AgCu<sub>3</sub>O<sub>2</sub>(0001) surface in R-3m (film 12.5 angstroms in thickness) was studied in GGA-PBE, where its ionization energy equals 5.31 eV.
The (001) surface of CdAs in Pbca (4.1 Å film) was studied in LDA, where its electron affinity equals 3.57 eV.
Neutral antisite In on the Li sublattice in InLi in Pm-3m (32 atoms/cell) was studied in LDA, where its density of states within about 0.4 eV of the Fermi level equals 0.293 states/eV per atom.
Within GGA-PBE, substitutional Pb on the Cu site in CaCuP in P6<sub>3</sub>/mmc (1 in every 8 substituted) (remark: doubtful) is found to have a density of states within about 0.4 eV of the Fermi level of 0.205 states/eV per atom.
Within optB86b-vdW, a 2D slab of carbon (C) in R-3m (2L) (remark: doubtful) is found to have a work function of 4.40 eV. When C (graphene monolayer, P63/mmc) is measured, the work function is 4.47 eV (monolayer, UPS).
A 2D slab of Br<sub>2</sub>I<sub>4</sub>Na<sub>2</sub>Re was studied in GGA-PBEsol, where its largest spin moment on one atom equals 2.141 μB.
Substitutional N on the O site in thoria (ThO<sub>2</sub>) in I4/mmm (doped at 1 in 16, biaxially strained by -2% in the (001) plane) was studied in r2SCAN+D3(BJ)-ATM, where its substitution energy equals 6.03 eV.
A 2D slab of NbS<sub>4</sub>Sn in P2/m (1 monolayer) was studied in LDA, where its density of states within about 0.2 eV of the Fermi level equals 0.460 states/eV per atom.